Computed values

TmPO4 (I41/amd) by revTPSS => lattice constant a 6.840 Å, lattice constant c 5.957 Å; vs experiment: a = 6.848, c = 5.994 Å (zircon)
CrBr$_{3}$ (chromic bromide) (No. 148) by r2SCAN => energy of formation -1.09 eV/atom; vs experiment: formation enthalpy -433 kJ/mol, or -1.12 eV/atom (298 K)
Pt2B (P63/mmc) by vdW-DF2 => net moment 0.00 μB/atom
bismuthinite (bismuth sulphide) by rev-vdW-DF2 => elastic constant C33 67.3 GPa, elastic constant C44 32.2 GPa, elastic constant C66 8.7 GPa
SrGa2S4 (Fddd) by r2SCAN => lattice constant a 12.261 Å, lattice constant b 20.604 Å, lattice constant c 21.026 Å; vs experiment: a = 12.222, b = 20.501, c = 20.843 Å (orthorhombic layered, single crystal, 293 K, Fddd setting, single-crystal XRD, on the paper's own axes)
cubic RbBH4 (F-43m) by r²SCANh => isotropic shear modulus 8.70 GPa, isotropic Young's modulus 21.7 GPa, isotropic Poisson's ratio 0.245, elastic constant C11 34.4 GPa, elastic constant C12 4.0 GPa, elastic constant C13 4.0 GPa
bcc elemental chromium by r²SCAN+D3 => calculated band gap 0.00 eV; vs experiment: band gap 0 eV (bcc, a metal, no gap)
NaClO3 (P213) by revTPSS => volume 14.8 Å³/atom; vs experiment: volume 14.12 Å³/atom (diffraction)
orthorhombic barium dihydride, single point on the r2SCAN geometry by RPA => energy of formation -0.62 eV/atom; vs experiment: formation enthalpy -41 kcal/mol (orthorhombic)
orthorhombic caesium lead bromide, structure relaxed with r2SCAN+rVV10 by PBE0 => calculated band gap 3.27 eV
cubic cadmium monosulfide (No. 216) by r2SCAN => longitudinal speed of sound 4.20 km/s, transverse speed of sound 1.90 km/s, Debye temperature 214 K; vs experiment: CdS (P63mc): longitudinal speed of sound 4.5 km/s (single crystal, 300 K, piezoelectrically active mode); CdS (hexagonal, class 6mm, P63mc): transverse speed of sound 1800 m/s (piezoelectrically stiffened shear mode v4D); CdS (wurtzite, P63mc): Debye temperature 219 K (0 K)
tetragonal cadmium diphosphide, single point on the r2SCAN geometry by r²SCAN with independent particles and r²SCAN's gap (remark: at long wavelengths) => refractive index 3.05, birefringence 0.0665; vs experiment: refractive index 3.281 (single crystal, at 632.8 nm, along c, 293 K)
LaIn$_{3}$ (No. 221) by rVV10 => volume 28.1 Å³/atom
RbSc(SeO3)2 (P63mc) by BLYP => energy of formation -1.77 eV/atom
KNb$_{3}$O$_{8}$ (potassium triniobate) (No. 63) by PBE0 => calculated least direct gap 5.12 eV
rock-salt ScN (Fm-3m) by MS2 => energy of formation -2.05 eV/atom; vs experiment: formation enthalpy -75 kcal/mol (298 K)